First-principles data

According to r2SCAN, a neutral Mo$_\text{W}$ center (next to 7 Mo and 1 W) in Mo$_{13}$W$_3$ (space group Amm2, no. 38) (32-atom cell, Mo-rich growth conditions) has a formation energy E$_f$ of 0.0 eV.
At the TM level, AuCa$_2$Sr (space group Pnma, no. 62) (remark: doubtful: it includes the strain energy of another functional's geometry) shows an E$_{form}$ of -0.3 eV/atom.
At the LDA level, Al$_{11}$FeLa (space group P-1, no. 2) shows a density of states within about 0.4 eV of the Fermi energy of 0.467 states/eV per atom.
At the r2SCAN level, the (110) surface of AlAuTa$_2$ (space group P4/mmm, no. 123) (thickness t = 4.0 Å) shows a mean distance to the closest neighbouring atom of 2.750 angstrom, an extent of the slab's atomic coordinates along the surface normal of 2.047 angstrom and a shortest interatomic distance of 2.722 angstrom.
At the PBEsol level, a (001) surface slab of Sn$_2$Cu (≈12 Å thick, Sn → Al substitution at the outermost Sn sites) shows a vacuum work function of 4.1 eV.
As measured, MnSb2O6 (P321) has an ordered moment of 4.12 μB (for Mn, 6 K, neutron powder diffraction). According to PBEsol, rosiaite-type manganese(II) antimonate has a largest atomic spin magnetic moment of 4.354 μB.
In experiments on undoped MoO3 (orthorhombic alpha-MoO3, Pnma), the band gap is 3.2 eV. At the SCAN0 level, a La$_\text{Mo}$ center (site 2 of 2) in beta′-molybdic anhydride (1 out of 8) (remark: doubtful) shows a calculated widest gap in the density of states around E$_F$ of 2.820 eV.
At the r2SCAN level, TiCd$_2$O$_4$ (space group P4$_3$22, no. 95) shows a median ħω of optical transitions of 6.365 eV.
According to r2SCAN, Ni2Cu2Al2In (space group Amm2) has a mass per unit volume of 7.481 g/cm3, a mean distance to the closest neighbouring atom of 2.512 angstrom, a cell parameter a of 4.215 angstrom, a b lattice parameter of 4.223 angstrom, a lattice parameter c of 20.61 angstrom and an Al–neighbour distance averaged over the 14 closest atoms of 2.744 angstrom.
According to SCAN+rVV10, MnMg$_2$I$_4$Br$_2$ (space group C2/m, no. 12) has an E$_{form}$ of -1.4 eV/atom.
At the r2SCAN level, a neutral V$_\text{La}$ center in Al$_2$Pt$_3$La (space group P6/mmm, no. 191) (supercell size: 36 atoms) shows a mean outward displacement of first-shell atoms from the defect site of -0.030 angstrom and a largest host-atom relaxation distance of 0.409 angstrom.
According to HSE06, a neutral Zn$_\text{Hg}$ center (site 2 of 2) in ZnHg$_2$Cd$_5$S$_8$ (space group Cm, no. 8) (48-atom supercell, referenced to the pure elements) (remark: doubtful: it includes the strain energy of another functional's geometry) has a formation energy E$_f$ of -1.4 eV.